Computed values

Crystal & Symmetry & System & Theory & Remark & Result & expt. \\
\hline
MgInAlO₄ & #160 & - & PBE+D4 & - & atomic volume 11 Å³/atom & - \\
SnHfS₂Se₂ & #164 & using the SnPtS₂Se₂ cell parameters & PBE+D3(BJ) & - & DOS within ~0.2 eV of EF 0.068 states/eV per atom & - \\
Ba2CuS3 & P-6 & - & PW91 & - & magnetic moment 0.2 μ_B/atom & - \\
Pb₄S₃Se & #65 & (001) plane strained biaxially by -3% & PBE & doubtful: the gap is so narrow that the bands may be crossed or inverted & calculated E_gap 0.0 eV & - \\
chalcopyrite copper gallium diselenide & #122 & - & PBE & - & unit-cell edge length a 5.673 Å; c-axis lattice parameter 11.26 Å; D_calc 5.338 g cm⁻³; mean nearest-neighbor separation 2.440 Å; minimum first-shell distance around Ga 2.471 Å; maximum first-shell Ga–neighbour separation r_max 2.471 Å & a = 5.6 Å (experimental value quoted from Hahn et al.), density 5.56 g/cm³ (chalcopyrite) \\
C2Si3 & Cm & - & PBEsol & - & minimum first-shell distance around C 1.572 Å; maximum first-shell C–neighbour separation r_max 1.923 Å & - \\
NaSnVO₄ & #26 & - & PBE+U & - & unit-cell edge length a 3.170 Å; b-axis lattice constant 5.507 Å; c-axis lattice parameter 9.764 Å & - \\
LiBaPrTeO6 & F-43m & - & SevenNet-l3i5 (machine-learned potential) & - & formation energy per atom -2.2 eV per atom & - \\